DFT results

With r²SCAN, we obtain for InGa3PSb3 (Amm2) (-1.5% biaxial strain in the (100) plane) a distance from Sb to its farthest first-shell neighbor of 2.785 Å and a strain component in the direction normal to (100) of 0.888 %.

With HSE12s, we obtain for MnIrCoGe (F-43m, No. 216) a B_0 of 163 GPa.

With r²SCAN, we obtain for Hf2MnOs3 (R-3m, No. 166) a density of states within about 0.2 eV of the Fermi energy of 0.631 states/eV per atom, a spin polarization around the Fermi energy of -2.55 % and a maximum local spin moment of 3.050 Bohr magnetons.

With PET-OMAD-S (machine-learned potential), we obtain for MgHg2Zn2Se5 (I-4m2, No. 119) (remark: without LO-TO splitting) a highest phonon wavenumber at q = 0 (without LO–TO splitting) of 308 cm^-1.

Calculations on GeClF3 (Cmc21, No. 36) (P = 4 GPa) with HSE06+BSE yield an electron–hole binding energy of the lowest direct excitonic state of 2.182 eV, an energy of the lowest optically active exciton of 5.295 eV and a BSE refractive index at 589 nm of 1.631.

With HSE, we obtain for Cu2MgCl4 (C2, No. 5) a calculated bandgap of 3.52 eV.

Calculations on K6GaBAs4 (C2, No. 5) with GGA-PBEsol yield a formation energy per atom of -0.32 eV/atom.

With MEAM (force field), we obtain for Cu3Au-type PtNi3 (+2.4% shear, axes [110] and [001]) an elastic strain energy of 2.447 meV/atom and a shear stress τ of 2.733 GPa.

With r²SCAN, we obtain for Mg2CdZnO4 (P3m1, No. 156) ((0001) plane strained biaxially by +2.4%) a lattice constant a of 3.405 Å, a c of 10.44 Å, a crystal density of 4.601 g cm⁻³, an avg. NN distance r_NN of 1.999 Å, a minimum first-shell distance around Zn of 1.970 Å and a distance from Zn to its farthest first-shell neighbor of 2.025 Å.

Calculations on tetradymite-type Sb2SeTe2 (under biaxial strain of -3% in the (11-20) plane, other dimensions fixed) with rev-vdW-DF2 yield a calculated bandgap of 0.00 eV. Experiment gives unstrained Sb2SeTe2 (R-3m) a band gap of 0.34 eV (296 K, optical transmission).

Calculations on CuPbS3 (P21/m, No. 11) (at the lattice parameters of CuGeS3) with HSE (remark: doubtful: a control may not isolate what it is meant to, or may not be quite as described) yield a density of states within about 0.2 eV of the Fermi energy of 0.203 states/eV per atom.

With PET-OMat-S (machine-learned potential), we obtain for Ca4MgIn3 (R-3m) (remark: without LO-TO splitting) a highest phonon wavenumber at q = 0 (without LO–TO splitting) of 197 cm^-1.

Calculations on Ru5RhCo10 (C222, No. 21) with optPBE-vdW (remark: doubtful) yield a magnetic moment per atom of 0.43 μ_B/atom.

With AM05, we obtain for V3Ag (Pm-3m, No. 221) a volume per atom of 13.9 Å³ per atom.

With GGA-PBEsol, we obtain for Sr2ZrRuO6 (Fm-3m, No. 225) a volume per atom of 12.9 Å³ per atom.

With PET-OMAD-S (machine-learned potential), we obtain for In2ScAl5N8 (Cm) a Hill shear modulus of 79.42 GPa, a Hill-averaged Young's modulus of 206.0 GPa, a Poisson's ratio (Voigt–Reuss–Hill average) of 0.297, a speed of sound (longitudinal, polycrystalline) of 7.820 km s⁻¹, a transverse sound velocity v_t of the polycrystalline aggregate of 4.205 km s⁻¹ and a Debye temperature derived from elastic moduli of 609.7 K.

With r²SCAN, we obtain for TiCo4Al5 (P4/mmm, No. 123) a volume per atom of 12.2 Å³ per atom.

Calculations on CeCoNiAs2 (P4/nmm) with GGA-PBEsol yield a volume per atom of 15.7 Å³ per atom.

Calculations on ErCuO3 (R-3c, No. 167) with HSE (remark: not the ground state) yield a density of states within about 0.2 eV of the Fermi energy of 0.187 states/eV per atom, a spin polarization around the Fermi energy of 9.02 % and a maximum local spin moment of 2.964 Bohr magnetons.

Calculations on LiAg2F4 (Fd-3m, No. 227) with DFT-LDA yield a volume per atom of 13.0 Å³ per atom.

Calculations on ZnAl4P4S (R3m, No. 160) with HSE yield a calculated bandgap of 2.31 eV.

Calculations on Pd2F5 (C2/c, No. 15) with PET-OMat-S (machine-learned potential) (remark: without LO-TO splitting) yield a highest phonon wavenumber at q = 0 (without LO–TO splitting) of 440 cm^-1.

Calculations on BaCaRuInO6 (F-43m, No. 216) (at the lattice parameters of BaCaRuAlO6) with HSE yield an avg. NN distance r_NN of 2.047 Å and a mean bond length between the In site and its 6 nearest neighbours of 2.004 Å.

With GGA-PBEsol, we obtain for Co5Ni2Si2Ge2 (P3m1, No. 156) a volume per atom of 11.3 Å³ per atom.